[HSE06] monoclinic NaNbO3 in Pm: calculated smallest direct gap = 4.357 eV; vs experimental value: NaNbO3 (Pbcm): smallest direct gap 4.45 eV (295 K, spectroscopic ellipsometry)
[PBEsol] tetragonal MnFeNi2 in P4/mmm, (001)-plane biaxial strain: -2%: strain normal to the (001) plane = 1.896 %
[rev-vdW-DF2] AlB2N3 in Fmm2: volume = 11 Å³/atom
[PBE] orthorhombic Mn2V4Si5 in Ibam: largest spin moment on one atom = 2.810 μB